Task: estimate the PBE result for the Na₄IrO₄(001) surface [I4/m, no. 87] (4.7 Å slab) (remark: doubtful: it includes the strain energy of another functional's geometry).
Answer: surface energy per unit area 0.49 J m⁻²

Task: estimate the SCAN result for Cd substituting for Ga in wurtzite GaN [P63mc] (1 in 18) (remark: doubtful: the moment doesn't fit the electron count, so bands are partly filled on this k-mesh).
Answer: net spin magnetic moment per cell 0.874 Bohr magnetons and maximum spin magnetic moment on a single atom 0.072 Bohr magnetons

Q: What does r2SCAN give for Ga₂Al₂SiO₈ [Cm, no. 8]?
A: The calculated maximum bandgap in the neighbourhood of the Fermi energy is 4.137 eV and the calculated E_LUMO − E_HOMO is 4.137 eV.

Task: estimate the PBE result for SiCO₄ [P1, no. 1].
Answer: calculated maximum bandgap in the neighbourhood of the Fermi energy 6.903 eV and calculated E_LUMO − E_HOMO 6.903 eV

Task: estimate the optB88-vdW result for an isolated sheet of boron nitride [Fmm2, no. 42] (5-layer).
Answer: VBM depth below vacuum 5.98 eV

Q: What does PBE give for Cr substituting for Mn in PbMnO4 [Cmmm] (under -1.2% of biaxial strain in the (001) plane ({001} on the underlying tetragonal axes), 1 in 4)?
A: The calculated E_LUMO − E_HOMO is 0.000 eV.

Q: What does LDA give for L10 NiCu?
A: The cell length a is 2.436 angstrom, the length of lattice vector c is 3.504 angstrom, the ρ_calc is 9.764 g/cc, the mean NN distance is 2.436 angstrom and the shortest nearest-neighbor distance is 2.436 angstrom.

Task: estimate the PBE result for Fe4Co3Ni [I4/mmm].
Answer: D(E) averaged from about 0.4 eV below to about 0.4 eV above E_F 0.921 states/eV per atom, degree of spin polarisation around E_F -66.79 % and maximum spin magnetic moment on a single atom 2.796 Bohr magnetons

Task: estimate the HSEsol result for magnesium tantalate [Pmn2₁, no. 31].
Answer: calculated maximum bandgap in the neighbourhood of the Fermi energy 4.603 eV and calculated E_LUMO − E_HOMO 4.603 eV
As measured, MgTa2O6 (P42/mnm) has an optical gap of 4.28 eV (at an unstated temperature, from the absorption edge in transmission, on a single crystal).

Q: What does PBEsol give for the silver(III) oxide(010) surface [Fdd2, no. 43] (9.6 Å slab)?
A: The mean NN distance is 1.967 angstrom, the extent of the slab's atomic coordinates along the surface normal is 8.377 angstrom and the shortest nearest-neighbor distance is 1.946 angstrom.

Task: estimate the PBE result for tantalum tetratelluride [P4/mcc, no. 124].
Answer: cell length a 6.637 angstrom, length of lattice vector c 6.925 angstrom, ρ_calc 7.527 g/cc, mean NN distance 2.900 angstrom and shortest nearest-neighbor distance 2.900 angstrom
Experiment gives it a = 6.515, c = 6.811 Å (X-ray diffraction).

Q: What does HSE06 give for neutral Cr on the Si site in a sheet of chromium silicon telluride (simulation box of 30 atoms) (remark: doubtful: the step to a band edge, which was taken from another method's bands, may not hold here)?
A: The calculated maximum bandgap in the neighbourhood of the Fermi energy is 0.602 eV and the calculated E_LUMO − E_HOMO is 0.602 eV.

Q: What does PBE give for the dhcp silver(0001) surface (4.7 Å slab)?
A: The surface energy per unit area is 0.86 J m⁻².
Experiment gives Ag (Fm-3m) a mean surface energy of 1.14 J/m² (crystal-vapour).

Q: What does PBE+D3(BJ) give for an isolated sheet of BiSbSeTe₂ [C2/m, no. 12] (2-layer)?
A: The VBM depth below vacuum is 4.89 eV.

Q: What does RPBE give for the hcp lithium(0001) surface (10.2 Å slab)?
A: The surface energy per unit area is 0.55 J m⁻².

Task: estimate the PW91 result for Ge₂SiN₄ [P2₁/m, no. 11].
Answer: calculated VBM–CBM gap 2.80 eV